Task: estimate the DFT-PBEsol result for CaLa2MnO6 in R-3.
Answer: V/N 13 Å³ per atom

Q: What does BEEF-vdW give for ordered Si0.5Sn0.5 in I-4 (biaxial ε_∥ = -0.8%, (001) plane)?
A: The V/N is 28 Å³ per atom.

Q: What does DFT-HSE06 give for zinc polonide (ZnPo) in Fm-3m?
A: The V/N is 26 Å³ per atom.
In experiments on ZnPo (F-43m), the volume is 31.39 Å³/atom (diffraction).

Q: What does r2SCAN-L give for ScPd2Al3 in P6/mmm?
A: The V/N is 17 Å³ per atom.